## NiCo₂Si₂ in P3m1
DFT (LDA) results
density: 6.844 g/cc
mean nearest-neighbour distance: 2.253 Å
lattice parameter a: 3.723 Å
lattice parameter c: 4.703 Å
mean distance between the Si site and its first-shell neighbors: 2.390 Å

## ordered In₀.₈Ga₀.₂P₀.₆Sb₀.₄ in R3m
PET-MAD-S 1.6 (machine-learned potential) results
mean atomic volume: 28.1 Å³ per atom

## MoSTe in R3m, +2.4% (0001) biaxial strain
vdW-DF-cx results
mean atomic volume: 21.4 Å³ per atom

## Hf3Al3C5 in P63/mmc, +0.5% biaxial strain in the (0001) plane
DFT-PBE results
mean atomic volume: 12.1 Å³ per atom

## ordered Mg₀.₅Zn₀.₅GeO₃ in R3
DFT-PBEsol results
mean atomic volume: 9.9 Å³ per atom

## B₃N₂Sb in C2/m
PBE+D2 results
remark: doubtful: it includes the strain energy of another functional's geometry
formation energy: -0.28 eV per atom

## ScAg3C in Pm-3m
DFT (LDA) results
lattice parameter a: 4.257 Å
density: 8.193 g/cc
mean nearest-neighbour distance: 2.305 Å

## Ni₄AgZn₅ in P4/mmm, +1.5% [110] uniaxial strain
DFT (LDA) results
D(E) averaged from about 0.2 eV below to about 0.2 eV above EF: 0.378 states/eV per atom

## Ca₃Cu₂FeO₆ in P4/mmm, +1.5% (001) biaxial strain
DFT-PBEsol results
D(E) averaged from about 0.4 eV below to about 0.4 eV above EF: 0.313 states/eV per atom
spin polarization P close to the Fermi level: -45.07 %
maximum spin magnetic moment on a single atom: 2.919 Bohr magnetons
energy difference ΔE with respect to the unstrained lattice: 6.341 meV/atom
half-trace of the in-plane stress tensor (compression negative): 5.968 GPa

## antifluorite magnesium stannide
AM05 results
remark: doubtful
D(E) averaged from about 0.2 eV below to about 0.2 eV above EF: 0.081 states/eV per atom

## potassium telluride in Fm3̄m
B3PW91 results
theoretical band gap Eg: 3.61 eV

## ScZn₂Te₃H in P6̄m2
DFT-r2SCAN results
formation energy: -0.54 eV per atom

## YbMn₂Sb₂ in P3̄m1, -3% (0001) biaxial strain
SevenNet-l3i5 (machine-learned potential) results
mean atomic volume: 25.1 Å³ per atom
expt.: unstrained YbMn2Sb2 (P-3m1): volume 26.35 Å³/atom (diffraction)

## BAl₃As₄ in Amm2
GLLB-SC results
theoretical band gap Eg: 0.83 eV

## rock-salt zinc sulfide in Fm3̄m
PBEsol+SOC results
theoretical band gap Eg: 0.00 eV
expt.: ZnS (phase not stated): band gap 3.67 eV (direct)

## NbTi₃Si₂Ge₂ in Pmmm
DFT-PBE results
minimum optical phonon frequency ω_min at the Γ point (imaginary modes negative): 56.23 cm⁻¹

## HfTa₃ in Cmmm, +1.5% [001] uniaxial strain
LAK results
D(E) averaged from about 0.2 eV below to about 0.2 eV above EF: 1.353 states/eV per atom

## Na₂AuP in Cmcm, -0.5% [001] uniaxial strain
GW (G₀W₀@PBE) results
theoretical smallest direct gap: 0.576 eV

## BiAsSe2Te in R3m
PET-MAD-S 1.6+D3(BJ) (machine-learned potential) results
mean atomic volume: 27.5 Å³ per atom

## Tm₂MnGe₃ in C2/m
DFT-PBE results
mean atomic volume: 20.0 Å³ per atom

## ordered Sn₀.₅Si₀.₅S₀.₅Se₁.₅, two-dimensional crystal
DFT-r2SCAN results
remark: doubtful
E_vac − E_CBM: 5.60 eV

## AlB₅N₃As₃ in C2
HSE06@PBE results
theoretical band gap Eg: 1.62 eV

## layered perovskite LiLaTiO₄, -2.25% (001) biaxial strain
PBE+D3(BJ) results
mean atomic volume: 12.1 Å³ per atom
expt.: unstrained LiLaTiO4 (P4/nmm): volume 12.28 Å³/atom (diffraction)

## SnPbGe2Se4 in Pm
DFT (LDA) results
directional harmonic mean hole mass ⟨1/mh*⟩⁻¹: 0.336 m_e

## SnSiO4 in C2
SCAN results
theoretical smallest direct gap: 3.582 eV

## WReSe₄ in P6̄m2, under an applied pressure of 2 GPa
MS2 results
D(E) averaged from about 0.2 eV below to about 0.2 eV above EF: 0.499 states/eV per atom
maximum spin magnetic moment on a single atom: 0.000 Bohr magnetons

## Pt₂Ge in P6₃/mmc, under an applied pressure of 1.5 GPa
DFT-PBEsol results
ΔV/V: -0.792 %

## GaAlNP in R3m, under an applied pressure of 2.5 GPa
PET-MAD-S 1.6 (machine-learned potential) results
remark: without LO-TO splitting
highest phonon wavenumber at q = 0 (without LO–TO splitting): 696 cm⁻¹

## Pb₂TiSnO₆ in P4/mmm, under an applied pressure of 15 GPa
DFT-HSE06 results
theoretical band gap Eg: 2.93 eV

## α2-trititanium aluminide
DFT-PBE results
remark: without LO-TO splitting
highest phonon wavenumber at q = 0 (without LO–TO splitting): 306 cm⁻¹

## rhombohedral tungsten disulfide
GFN1-xTB (tight binding) results
remark: doubtful: it relaxed to a cell whose proportions differ from the given one's by over 8%
mean atomic volume: 16.9 Å³ per atom
expt.: volume 17.74 Å³/atom (diffraction)

## ordered ZnS₀.₄Se₀.₄Te₀.₂ in R3m, +1.6% (101̄0) biaxial strain
Stillinger-Weber (force field) results
energy difference ΔE with respect to the unstrained lattice: 4.964 meV/atom
half-trace of the in-plane stress tensor (compression negative): 2.128 GPa